Formula & Space group & Case & Theory & Remark & Highest optical phonon frequency at Γ [cm^-1] & lab value \\
\hline
HfNb2Cu & P4/mmm & - & DFT (r2SCAN) & without LO-TO splitting & 202 & - \\
monoclinic benzene (C$_{6}$H$_{6}$) & P2$_{1}$/c & under 0.5 GPa & r2SCAN+D3(BJ) & without LO-TO splitting & 3200 & - \\
C$_{10}$H$_{12}$As$_{2}$O$_{4}$ & P$\bar{1}$ & - & rVV10 & without LO-TO splitting & 3102 & - \\
SrAg2S2 & C2/c & - & SevenNet-l3i5 (machine-learned potential) & without LO-TO splitting & 267 & - \\
TiRu3CN3 & P3m1 & - & MACE-MPA-0 (machine-learned potential) & without LO-TO splitting & 491 & - \\
CsCl-type AgSc & - & under biaxial strain of -0.5% in the (001) plane & DFT (PBEsol) & without LO-TO splitting & 168 & - \\
NiCo$_{2}$Cu$_{2}$Al & Imm2 & - & PET-OMat-S (machine-learned potential) & without LO-TO splitting & 337 & - \\
BaCu2S2 & I4/mmm & - & DFT (PBEsol) & without LO-TO splitting & 298 & - \\
MoFe$_{7}$ & P$\bar{6}$m2 & - & DFT (PBEsol) & without LO-TO splitting & 311 & - \\
Mn$_{2}$Co$_{2}$Ni$_{5}$ & C2/m & - & MACE-MPA-0 (machine-learned potential) & without LO-TO splitting & 235 & - \\
AlZr$_{4}$In$_{5}$ & P4/mmm & - & PET-OMAD-S (machine-learned potential) & without LO-TO splitting & 314 & - \\
LaCuGe & P$\bar{6}$m2 & +1.5% biaxial (0001) strain at constant perpendicular cell length & hybrid DFT (HSE06) & without LO-TO splitting & 193 & - \\
HfTaVN$_{3}$ & P3m1 & - & PET-OMAD-S (machine-learned potential) & without LO-TO splitting & 608 & - \\
MnNi$_{3}$Pd & I4mm & - & MACE-MPA-0 (machine-learned potential) & without LO-TO splitting & 219 & - \\
Na$_{3}$PTe$_{4}$ & Pmn2$_{1}$ & - & PET-OMat-S (machine-learned potential) & without LO-TO splitting & 329 & - \\
Sr2HfIrO6 & C2/m & - & MACE-MPA-0 (machine-learned potential) & without LO-TO splitting & 723 & - \\
Hf$_{2}$Ta$_{3}$As$_{4}$ & Cm & - & PET-MAD-S 1.6 (machine-learned potential) & without LO-TO splitting & 255 & - \\
HgMgSeTe & R3m & - & vdW-DF-cx & without LO-TO splitting & 289 & - \\
PtSeO4 & Cmcm & - & DFT-LDA & without LO-TO splitting & 778 & - \\
SrNb$_{2}$S$_{6}$ & P$\bar{3}$1m & - & DFT (PBEsol) & without LO-TO splitting & 376 & - \\
WGeSi2O8 & P3 & - & PET-OMAD-S (machine-learned potential) & without LO-TO splitting & 1079 & - \\
LaAuIn5 & P4/mmm & - & DFT (PBEsol) & without LO-TO splitting & 154 & - \\
YInOTe$_{2}$ & P4/nmm & - & MACE-MPA-0 (machine-learned potential) & without LO-TO splitting & 453 & - \\
IrCu7 & P-6m2 & - & SevenNet-0 (machine-learned potential) & without LO-TO splitting & 248 & - \\
HfMnGa & I4mm & - & MACE-MPA-0 (machine-learned potential) & doubtful: it relaxed to a cell whose proportions differ from the given one's by over 8%; without LO-TO splitting & 167 & - \\
MgIrRuFeC & Pmmm & - & MACE-MPA-0 (machine-learned potential) & not the ground state; without LO-TO splitting & 546 & - \\
dhcp Al & P63/mmc & - & DFT-LDA & without LO-TO splitting & 322 & - \\
In$_{2}$Al$_{6}$As$_{7}$P & P3m1 & - & PET-OMat-S (machine-learned potential) & without LO-TO splitting & 418 & - \\
SrCd$_{3}$Au$_{4}$ & P3m1 & - & DFT (PBEsol) & without LO-TO splitting & 153 & - \\
LuCo & Pm$\bar{3}$m & - & DFT (PBEsol) & without LO-TO splitting & 168 & - \\
TaWIr$_{3}$Co$_{3}$ & Amm2 & - & PET-OMat-S (machine-learned potential) & without LO-TO splitting & 246 & - \\
C2H3N & P21/c & - & DFT-LDA & without LO-TO splitting & 2994 & highest zone-centre phonon 3000 cm⁻¹ (81 K, infrared transmission) \\